Calculated properties

We ran r2SCAN on TiAl2Si (space group I-4m2) and found that its r2SCAN resistivity of a square wire of width 8 nm at 300 K is 86.7 uOhm cm and its charge-carrier thermal conductivity κe (300 K) is 21 W/m-K.
When beryllium hydride (space group I-42d, No. 122) is calculated with r2SCAN, the compression modulus is 23 GPa.
When K4CdSb2 (space group R-3m) is calculated with r2SCAN+rVV10, the volume per atom is 43.9 A^3/atom.
We ran r2SCAN+rVV10 on LiSCN (space group Pnma) and found that its formation energy is -0.46 eV/atom.
When Li2BeO2 (space group P-3m1, No. 164) is calculated with r2SCAN+rVV10, the volume per atom is 6.9 A^3/atom.
We ran r2SCAN on Sc2B2S (space group R-3m, No. 166) and found that its room-temperature resistivity is 18.3 uOhm cm.
We ran r2SCAN+rVV10 on TaSbO4 (space group Pna21) and found that its computed direct gap Eg^dir is 3.41 eV. When TaSbO4 (Pna21) is measured, the band gap is 3.7 eV (powder, diffuse reflectance).
We ran r2SCAN on LiMgVO4 (space group Imma, No. 74) and found that its computed direct gap Eg^dir is 3.68 eV. Experiment gives LiMgVO4 (Cmcm) a band gap of 3.43 eV (powder, UV-Vis diffuse reflectance).